Simulation summary

In experiments on KNO3 (R3m), the volume is 15.04 Å³/atom (123 K, diffraction). With DFT-LDA, we obtain for phase III KNO3 a mean atomic volume of 13.3 A^3/atom. Calculations on SrCaLa2Pd4As4 in C2/m with PET-OMat-S (machine-learned potential) yield a mean atomic volume of 23.0 A^3/atom. Calculations on intermetallic ZrAuCu4 in F-43m, no. 216 (+1.6% biaxial strain in the (111) plane) with AM05 yield a mean atomic volume of 13.8 A^3/atom. With DFT (r2SCAN), we obtain for intermetallic MgTiZnGa in Pmmm, no. 47 a mean atomic volume of 16.0 A^3/atom. Experiment gives PdCu (Pm-3m) a volume of 13.34 Å³/atom (diffraction). Calculations on B2 PdCu with SCAN yield a mean atomic volume of 13.0 A^3/atom. With optB88-vdW, we obtain for Ti3Pt2Si (titanium platinum silicide) in P4/mmm, no. 123 a mean atomic volume of 15.2 A^3/atom. When unstrained PbO (P4/nmm) is measured, the volume is 19.83 Å³/atom (295 K, diffraction). With optB88-vdW, we obtain for α-PbO in P4/nmm (+3% biaxial strain in the (110) plane) a mean atomic volume of 21.8 A^3/atom. With SCAN+rVV10, we obtain for CsMg4As3 (cesium magnesium arsenide) in P4/mmm, no. 123 a mean atomic volume of 26.5 A^3/atom. Calculations on LiBaZnF6 (lithium barium zinc fluoride) in P312, no. 149 with mBEEF yield a mean atomic volume of 14.7 A^3/atom. With AM05, we obtain for GeSe2 in I41/amd, no. 141 a mean atomic volume of 21.0 A^3/atom. Measurements on TiS (P63/mmc) find a volume of 15.18 Å³/atom (diffraction). Calculations on NiAs-type TiS with MACE-MPA-0 (machine-learned potential) yield a mean atomic volume of 14.8 A^3/atom. Calculations on Rb2WOCl5 in I4mm, no. 107 with DFT (PBEsol) yield a mean atomic volume of 26.3 A^3/atom. When SiC (P63mc) is measured, the volume is 10.36 Å³/atom (6-layer polytype, diffraction). Calculations on 6H-SiC in P63mc with TPSS yield a mean atomic volume of 10.4 A^3/atom. With SevenNet-l3i5 (machine-learned potential), we obtain for ZnGaAsO in Pca21 a mean atomic volume of 17.3 A^3/atom. Calculations on H2HgNCl in Pmma, no. 51 (+1% uniaxial strain along [010]) with SCAN+rVV10 yield a mean atomic volume of 14.9 A^3/atom. With DFT (r2SCAN), we obtain for intermetallic Mn3Mo in Immm, no. 71 (remark: doubtful) a mean atomic volume of 14.4 A^3/atom. Calculations on LaPdP in I41md with r2SCAN+rVV10 yield a mean atomic volume of 21.0 A^3/atom. Calculations on AsCl2Br in P1, no. 1 (at 8 GPa) with PET-OMat-S+D3(BJ) (machine-learned potential) yield a mean atomic volume of 21.9 A^3/atom. With DFT-LDA, we obtain for HfRuI2Br4 in C2/m, no. 12 a mean atomic volume of 28.8 A^3/atom. With MACE-MPA-0 (machine-learned potential), we obtain for LuScV2O8 (lutetium scandium vanadium oxide) in I-4m2, no. 119 a mean atomic volume of 12.8 A^3/atom. With PET-OMat-S (machine-learned potential), we obtain for ZnO (zinc oxide) in P63mc, no. 186 a mean atomic volume of 12.4 A^3/atom. Calculations on Zr3InN (zirconium indium nitride) in Pm-3m, no. 221 with SCAN yield a mean atomic volume of 18.2 A^3/atom. Calculations on SrCaCdTeO6 in Cm, no. 8 with MACE-MPA-0+D3(BJ) (machine-learned potential) yield a mean atomic volume of 13.6 A^3/atom. Calculations on intermetallic La3In2Ga in P-3m1, no. 164 with MACE-MPA-0 (machine-learned potential) yield a mean atomic volume of 29.6 A^3/atom. Calculations on intermetallic CaLa2Cu in R-3m, no. 166 with DFT (r2SCAN) yield a mean atomic volume of 34.7 A^3/atom. With DFT (PBEsol), we obtain for Na2MgSnSe4 in I-4 (at 0.5 GPa) a mean atomic volume of 27.7 A^3/atom. With DFT (r2SCAN), we obtain for K2RuO2F in P-3m1, no. 164 a mean atomic volume of 14.0 A^3/atom. Calculations on NbMo2C2N in Amm2, no. 38 with hybrid DFT (HSE06) yield a mean atomic volume of 10.3 A^3/atom. With SCAN+rVV10, we obtain for Au2SiS3 in Cmc21 a mean atomic volume of 22.4 A^3/atom. Calculations on HgScAu2Si2 (mercury scandium gold silicide) in P-6m2, no. 187 (+1.5% biaxial strain in the (0001) plane) with DFT-LDA yield a mean atomic volume of 17.7 A^3/atom. Calculations on intermetallic CaMg2Au2 in I4/mmm, no. 139 with AM05 yield a mean atomic volume of 22.0 A^3/atom. Calculations on In4B2N4AsP in Cm with DFT (PBEsol) yield a mean atomic volume of 14.4 A^3/atom.